DFT results

ordered Ga0.5Al0.5P (P3m1), ε_biax = -1.2% in the (11-20) plane
functional: SevenNet-l3i5 (machine-learned potential)
average volume per atom: 20.5 Å³ per atom

O2Sn (Fd-3m)
functional: r2SCAN
average volume per atom: 28.7 Å³ per atom
measured: O2Sn (P42/mnm): volume 11.92 Å³/atom (diffraction)

Co3Fe5 (Im-3m)
functional: EAM (force field)
average volume per atom: 11.5 Å³ per atom

CoFe2Ni4Pd (Pmmm), uniaxial [010] strain of -0.75%
functional: PET-OMat-S (machine-learned potential)
average volume per atom: 11.6 Å³ per atom

GaAl6As5Sb2 (R3m)
functional: PET-MAD-S 1.6 (machine-learned potential)
average volume per atom: 24.7 Å³ per atom

stannite CdCu2SnTe4, under 0.5 GPa
functional: LDA
average volume per atom: 28.8 Å³ per atom

AlBNSb (R3m), under 4 GPa
functional: LDA
average volume per atom: 12.9 Å³ per atom

CoAl (P-6m2)
functional: PBEsol
average volume per atom: 11.9 Å³ per atom

AsBrMg2 (R3m), under 4 GPa
functional: PET-OMat-S (machine-learned potential)
average volume per atom: 25.9 Å³ per atom

BaH9Re (P63/mmc)
functional: PET-OMat-S+D3(BJ) (machine-learned potential)
average volume per atom: 10.0 Å³ per atom

GeSi4 (Cm), +0.5% biaxial strain in the (100) plane
functional: GFN1-xTB (tight binding)
average volume per atom: 22.6 Å³ per atom

PbSe2Te2Zn3 (Cm), ε_biax = -2.4% in the (010) plane
functional: SevenNet-l3i5+D3(BJ) (machine-learned potential)
average volume per atom: 27.3 Å³ per atom